compound  space group  case  theory  remark  result  experiment
LaCuGa3  I4mm  neutral Ga(Cu) center, 25-atom cell, from the pure elements  r2SCAN  -  formation energy -0.01 eV  -
tantalum carbide (TaC)  P63mc  P(Ta) center (site 2 of 2), 1 in 16  PBE  -  lattice constant a 3.396 Å; lattice constant c 11.01 Å; mean distance from the doped site to its 4 nearest neighbours 1.790 Å; change in volume per atom -2.412 %  -
ordered MnS0.5Te0.5  R3m  (11-20) slab, 6.3 Å film  PBEsol  -  net magnetic moment 2.33 μB per atom  -
La2YLuO6  P3m1  -  HSE06@PBE  -  computed band gap 6.04 eV  -
Al3As2Sb  P3m1  Be(Al) center (next to 4 As), 16.7% Be  LAK  doubtful  computed widest gap near the Fermi level 0.838 eV  -
Cu3Al2  C2/m  (001) slab, 10.3 Å film  LDA  doubtful: it includes the strain energy of another functional's geometry  surface energy 1.57 J/m²  -
AlSc2N3  Immm  (001) surface, 4.6 Å film  PBE  -  work function 3.21 eV  -
AuCdSb  F-43m  -  SCAN  doubtful  density of states within about 0.4 eV of the Fermi level 0.313 states/eV per atom  -
SnGeSiN4  P21/m  (010) surface, 6.3 Å film  HSE03  -  electron affinity 4.99 eV  -
SrCaTe2  P4/mmm  (110) surface, 12.9 Å film  PBEsol+D3(BJ)  -  electron affinity 2.62 eV  -
In2Ga2P3As  R3m  neutral Vac(In) center (next to 4 P), 32-atom cell  r2SCAN+D3(BJ)  doubtful: the moment doesn't fit the electron count, so bands are partly filled on this k-mesh  net spin moment of the cell 0.734 μB; largest spin moment on one atom 0.161 μB  -
boron nitride (BN)  P-6m2  2D sheet, 2 layers  GLLB-SC  -  mean electron effective mass 0.54 electron masses  -
WMoSe2Te2  P3m1  neutral Vac(Se) center (next to 3 Mo), 24-atom cell, from the pure elements  PET-OMAD-S (machine-learned potential)  doubtful: it includes the strain energy of another functional's geometry  formation energy 3.33 eV  -
GaB3As3Sb  Pmm2  Sn(B) center (site 2 of 3), 1 in 12  PW91  doubtful: it includes the strain energy of another functional's geometry  substitution energy 1.41 eV  -
hexagonal lanthanum oxide  P-3m1  -  PBEsol  -  lattice constant a 3.906 Å; lattice constant c 6.040 Å; density 6.779 g/cm³; mean distance to the nearest neighbour 2.419 Å; shortest distance between two atoms 2.349 Å  a = 3.937, c = 6.132 Å (P-3m1 lanthanum oxide, powder XRD), density 6.51 g/cm³ (theoretical full density)
Li2TaSbO6  R-3  (11-20) surface, 10.4 Å film  PBE  -  electron affinity 4.87 eV  -